B1 silver chloride (initial structure: P21/m) was studied in WC, where its volume equals 20.5 Å³ per atom. In experiments on it, the volume is 21.33 Å³/atom (diffraction).

Within r²SCAN, GaBAs2 (R3m) ((0001) biaxial strain, ε = -2.25%) is found to have a volume of 17.5 Å³ per atom.

Within r²SCAN, LiAl3 (Pm-3m) (in the unit cell of RhAl3) is found to have a calculated band gap of 0.00 eV.

Na3LiF4 (Pm-3m) was studied in HSE06@PBE, where its calculated band gap equals 8.88 eV.